Task: estimate the PET-OMAD-S (machine-learned potential) result for a sheet of InS (uniaxial strain of +3% parallel to the shortest primitive vector) (remark: without LO-TO splitting).
Answer: highest zone-center phonon 283 cm⁻¹

Q: What does PET-OMat-S (machine-learned potential) give for CuAl3 (P4/mmm) (remark: without LO-TO splitting)?
A: The highest zone-center phonon is 289 cm⁻¹.

Q: What does PET-OMat-S (machine-learned potential) give for Hf₂ZrWN₄ (P2/m, No. 10) (remark: without LO-TO splitting)?
A: The highest zone-center phonon is 556 cm⁻¹.

Measurements on unstrained GeTe (R3m) find a highest zone-centre phonon of 123 cm⁻¹ (Raman).
Task: estimate the PBEsol result for rhombohedral GeTe (ε_biax = -1.5% in the (0001) plane) (remark: without LO-TO splitting).
Answer: highest zone-center phonon 128 cm⁻¹

Task: estimate the PET-OMAD-S (machine-learned potential) result for MgBi (P6̄m2, No. 187) (remark: without LO-TO splitting).
Answer: highest zone-center phonon 207 cm⁻¹

Q: What does r2SCAN give for MnPt (Pm-3m) (remark: not the ground state; without LO-TO splitting)?
A: The highest zone-center phonon is 204 cm⁻¹.

Q: What does rigid-ion Morse (force field) give for SnSi3O8 (C2) (remark: without LO-TO splitting)?
A: The highest zone-center phonon is 1057 cm⁻¹.

Q: What does rigid-ion Morse (force field) give for Al₂GeSiO₇ (Cm, No. 8) (remark: without LO-TO splitting)?
A: The highest zone-center phonon is 1054 cm⁻¹.

Q: What does EAM (force field) give for CoPd (P-6m2) (remark: without LO-TO splitting)?
A: The highest zone-center phonon is 262 cm⁻¹.

Q: What does MACE-MPA-0 (machine-learned potential) give for YScIn₂O₆ (R3, No. 146) (remark: without LO-TO splitting)?
A: The highest zone-center phonon is 580 cm⁻¹.

Task: estimate the PET-OMat-S (machine-learned potential) result for Ta₃WSi₈ (C2, No. 5) (remark: doubtful; without LO-TO splitting).
Answer: highest zone-center phonon 422 cm⁻¹

Q: What does PBEsol give for rhombohedral LaAlO₃ (R3̄c, No. 167) (+3% strain along the [0001] axis, no transverse cell relaxation) (remark: without LO-TO splitting)?
A: The highest zone-center phonon is 724 cm⁻¹.

Task: estimate the PET-MAD-S 1.6 (machine-learned potential) result for WC-type TaC (P-6m2) (remark: without LO-TO splitting).
Answer: highest zone-center phonon 432 cm⁻¹

Task: estimate the r2SCAN result for ZrTiN2 (P4/mmm) (at 1.5 GPa) (remark: without LO-TO splitting).
Answer: highest zone-center phonon 571 cm⁻¹

Task: estimate the LDA result for Sn2GeSe6 (P-31m) (+1.2% biaxial strain in the (0001) plane) (remark: without LO-TO splitting).
Answer: highest zone-center phonon 252 cm⁻¹

Task: estimate the PBE result for MgSn₂SSe₂ (P3̄m1, No. 164) (remark: without LO-TO splitting).
Answer: highest zone-center phonon 244 cm⁻¹